Simulation summary

r2SCAN+rVV10 gives hexagonal AcPtSb [P6₃mc] a crystallographic density Dx of 10.76 g/cm3, a cohesive energy Ec of 5.50 eV per atom and a density of states at the Fermi level of 0.15 per eV per atom. r2SCAN meta-GGA predicts that cubic Rb₂NaSbF₆ [Fm3̄m] has a crystallographic density Dx of 4.08 g/cm3, a formation energy with respect to competing phases of 73 meV/atom and a cohesive energy Ec of 3.82 eV per atom. DFT (PBE) gives orthorhombic V₃Ir₅ [Cmmm] a magnetic moment per atom of 0.00 μB per atom. r2SCAN meta-GGA gives orthorhombic Sc₂Ni₂Si [Cmce] a ΔHf of -0.73 eV per atom. r2SCAN+rVV10 predicts that orthorhombic vanadia [Pnma] has a magnetic moment per atom of 0.00 μB per atom. Measurements on AuI (P42/ncm) find a volume of 32.48 Å³/atom (diffraction). r2SCAN+rVV10 gives orthorhombic gold monoiodide [Pmma] (NM calculation) a V/N of 40.7 Å^3/atom. r2SCAN+rVV10 gives trigonal RhSeI [P3m1] a magnetic moment per atom of 0.00 μB per atom. r2SCAN meta-GGA gives orthorhombic Ca₃LaCu [Cmcm] a V/N of 36.2 Å^3/atom. r2SCAN+rVV10 predicts that rhombohedral Na₂CeI₆ [R3̄] has a calculated band gap Eg of 1.03 eV. r2SCAN+rVV10 predicts that LiSO3F [C2/m] has a calculated smallest direct bandgap minus fundamental bandgap of an isolated layer of 0.00 eV, an ionisation energy of a free-standing layer of 8.44 eV, a ΔE_vac across an isolated layer of 0.00 eV, a calculated ΔEg (free-standing 1L − bulk) of 0.23 eV and a net magnetic moment per unit area of a freestanding monolayer of 0 μB per nm². r2SCAN meta-GGA predicts that rhombohedral Cs₂Fe₂O₃F₂ [R3̄c] has a largest local moment of 3.50 Bohr magnetons, a volume magnetization μ0M of 0.00 T and an E(lowest non-FM order) − E(FM) of -420 meV per magnetic atom. DFT (PBE) gives orthorhombic Cs₃NbTe₄ [Cmc2₁] a magnetic moment per atom of 0.00 μB per atom.